Calculated properties

crystal	symmetry	system	theory	remark	volume per atom [Å^3/atom]	experiment
Ga2NP	P-6m2	-	PBE+D3(BJ)	-	17.3	-
MoN2Nb	Pnnm	-	PET-OMAD-S (machine-learned potential)	-	10.2	-
2H-SiC	P63mc	-	DFT-PBE	-	10.5	volume 10.34 Å³/atom (diffraction)
β-Si3N4	P63/m	started as P63	DFT-PBE	-	10.7	volume 10.39 Å³/atom (150 K, diffraction)
FeLiO4P	Pnma	-	PET-OMat-S (machine-learned potential)	not the ground state	10.8	volume 10.39 Å³/atom (293 K, diffraction)
rock-salt BaS	Fm-3m	external pressure of 2 GPa	revTPSS	-	31.6	BaS (Fm-3m) at ambient pressure: volume 32.58 Å³/atom (diffraction)
CdSSeZn	P3m1	under uniaxial strain of -1.6% in the [0001] direction	DFT-r2SCAN	-	23.7	-
Mo2Se7Ta2Te	Pm	-	PBE+D3(BJ)	-	21.1	-
AlGaIn2N4	Cm	under uniaxial strain of +1.5% in the [100] direction	PET-OMAD-S (machine-learned potential)	-	13.2	-
Cu	Fm-3m	biaxially strained by -0.8% in the (001) plane	DFT-PBE	-	12.0	unstrained Cu (Fm-3m): volume 11.81 Å³/atom (diffraction)
HfN3TiV	P3m1	-	DFT-PBEsol	-	9.7	-
LuGa3	Pm-3m	-	SCAN	-	17.7	volume 18.11 Å³/atom (diffraction)